[PBEsol] tantalum molybdenum nitride TaMoN2 (No. 187): density of states within about 0.2 eV of the Fermi level = 0.457 states/eV per atom, mean Fermi velocity = 4.756 10⁵ m/s
[LDA (VWN)] intermetallic TiMo6Al (No. 200), +3% uniaxial strain parallel to [111]: density of states within about 0.2 eV of the Fermi level = 0.712 states/eV per atom
[r²SCAN] tetragonal SRO (No. 140), (110) plane strained biaxially by +1%: density of states within about 0.2 eV of the Fermi level = 0.268 states/eV per atom, spin polarisation near the Fermi level = -81.54 %, largest spin moment on one atom = 1.446 μB, energy relative to the unstrained cell = 2.785 meV/atom, mean in-plane stress, positive in tension = 3.751 GPa; vs measured: unstrained SrRuO3 (Pnma): ordered moment 1.4 μB (for Ru, neutron powder diffraction)
[vdW-DF-C09] rubidium indium copper chloride Rb2InCuCl6 (No. 225), (001) plane strained biaxially by -2.4%: density of states within about 0.2 eV of the Fermi level = 0.070 states/eV per atom
[LDA] intermetallic Fe4Pd (No. 69): density of states within about 0.2 eV of the Fermi level = 0.973 states/eV per atom, spin polarisation near the Fermi level = 4.50 %, largest spin moment on one atom = 2.568 μB
[RPBE] intermetallic MoNi3 (No. 59), sheared by +2.25% between the [010] and [001] axes: density of states within about 0.2 eV of the Fermi level = 0.863 states/eV per atom, energy relative to the unstrained cell = 1.792 meV/atom, shear stress = 2.019 GPa
[PBE] Hf2MoCN2 (No. 156), (0001) plane strained biaxially by -1.5%: density of states within about 0.2 eV of the Fermi level = 0.324 states/eV per atom, energy relative to the unstrained cell = 7.288 meV/atom, mean in-plane stress, positive in tension = -6.973 GPa
[PBE] Ni2MnGa (Fm-3m), -1.5% uniaxial strain along [111]: density of states within about 0.2 eV of the Fermi level = 0.674 states/eV per atom, mean Fermi velocity = 4.214 10⁵ m/s, spin polarisation near the Fermi level = -33.04 %, largest spin moment on one atom = 3.188 μB; vs measured: unstrained Ni2MnGa (L2_1, Fm-3m): ordered moment 3.86 μB (for Mn)
[PBE] titanium tantalum carbide TiTaC2 (No. 166), (0001) plane strained biaxially by -0.5%: density of states within about 0.2 eV of the Fermi level = 0.294 states/eV per atom, mean Fermi velocity = 6.876 10⁵ m/s
[PBE+U] Cu2SSe (P-6m2): density of states within about 0.2 eV of the Fermi level = 0.644 states/eV per atom, mean Fermi velocity = 5.206 10⁵ m/s
[PBEsol] fluorite-type Al2Cu, (001) plane strained biaxially by +3%: density of states within about 0.2 eV of the Fermi level = 0.296 states/eV per atom, mean Fermi velocity = 10.86 10⁵ m/s, energy relative to the unstrained cell = 14.37 meV/atom, mean in-plane stress, positive in tension = 5.125 GPa
[LDA] intermetallic IrMn (No. 123), +1.5% uniaxial strain parallel to [110]: density of states within about 0.2 eV of the Fermi level = 1.181 states/eV per atom, mean Fermi velocity = 4.388 10⁵ m/s, spin polarisation near the Fermi level = -0.08 %, energy relative to the unstrained cell = 3.357 meV/atom, uniaxial stress, positive in tension = 5.973 GPa
[LAK] CoNiGeSi (No. 4): density of states within about 0.2 eV of the Fermi level = 0.430 states/eV per atom
[WC] BFO (BiFeO3) (No. 161), (0001) plane strained biaxially by +1% (remark: not the ground state): density of states within about 0.2 eV of the Fermi level = 0.612 states/eV per atom, spin polarisation near the Fermi level = -62.93 %, largest spin moment on one atom = 2.794 μB; vs measured: unstrained BiFeO3 (rhombohedrally distorted perovskite, R3c): ordered moment 4.11 μB (single crystal, for Fe)
[r²SCAN] ScSbGe2Te2 (No. 99), (001) plane strained biaxially by +1% (remark: doubtful): density of states within about 0.2 eV of the Fermi level = 0.484 states/eV per atom
[LDA] tin carbide Sn2C (No. 74): density of states within about 0.2 eV of the Fermi level = 0.387 states/eV per atom
[PBE] molybdenum diphosphide (MoP2) (No. 12): density of states within about 0.2 eV of the Fermi level = 0.248 states/eV per atom
[r²SCAN] intermetallic Fe5Co4Pd (No. 123): density of states within about 0.2 eV of the Fermi level = 0.420 states/eV per atom, spin polarisation near the Fermi level = -38.75 %, largest spin moment on one atom = 3.201 μB
[PBEsol] In4N3As (No. 25) (remark: doubtful: the k-mesh, or the interpolation on it, may be too coarse): density of states within about 0.2 eV of the Fermi level = 0.113 states/eV per atom
[PBEsol] intermetallic IrCu2 (No. 139), -1.5% biaxial strain in (110), no Poisson relaxation: density of states within about 0.2 eV of the Fermi level = 0.876 states/eV per atom, mean Fermi velocity = 3.803 10⁵ m/s, energy relative to the unstrained cell = 10.81 meV/atom
[PBEsol] TaNbVN3 (P-6), -4.5% biaxial strain in the (0001) plane, other dimensions held (remark: doubtful: the k-mesh, or the interpolation on it, may be too coarse): density of states within about 0.2 eV of the Fermi level = 0.198 states/eV per atom
[PBEsol] intermetallic TiCoCuAl (No. 99): density of states within about 0.2 eV of the Fermi level = 0.697 states/eV per atom, mean Fermi velocity = 3.016 10⁵ m/s
[r²SCAN] Pb2NCl (No. 166): density of states within about 0.2 eV of the Fermi level = 0.089 states/eV per atom
[PBE+D3] copper tin oxide CuSn3O4 (No. 25), keeping the CdSn3O4 lattice: density of states within about 0.2 eV of the Fermi level = 0.206 states/eV per atom
[LDA] LiVNI (No. 187) (remark: doubtful): density of states within about 0.2 eV of the Fermi level = 0.753 states/eV per atom
[PBE] Mn2STe (No. 166) (remark: doubtful): density of states within about 0.2 eV of the Fermi level = 0.223 states/eV per atom
[LDA] tantalum molybdenum telluride TaMoTe4 (No. 6): density of states within about 0.2 eV of the Fermi level = 0.590 states/eV per atom
[LDA] V3As2Se3 (No. 189) (remark: not the ground state): density of states within about 0.2 eV of the Fermi level = 0.831 states/eV per atom, spin polarisation near the Fermi level = 40.61 %, largest spin moment on one atom = 1.177 μB
[PBE] palladium magnesium nickel oxide Pd2MgNiO4 (No. 12): density of states within about 0.2 eV of the Fermi level = 0.324 states/eV per atom, spin polarisation near the Fermi level = 18.44 %, largest spin moment on one atom = 0.103 μB
[r²SCAN] hafnium molybdenum nitride Hf4MoN5 (No. 166): density of states within about 0.2 eV of the Fermi level = 0.401 states/eV per atom
[rev-vdW-DF2] Ti2Se3Te (No. 156): density of states within about 0.2 eV of the Fermi level = 0.509 states/eV per atom
[PBEsol] intermetallic Co3Pt2Cu3 (No. 99), sheared by +5.4% between the [001] and [110] axes: density of states within about 0.2 eV of the Fermi level = 0.872 states/eV per atom, spin polarisation near the Fermi level = -57.04 %, largest spin moment on one atom = 1.719 μB, energy relative to the unstrained cell = 13.12 meV/atom, shear stress = 6.415 GPa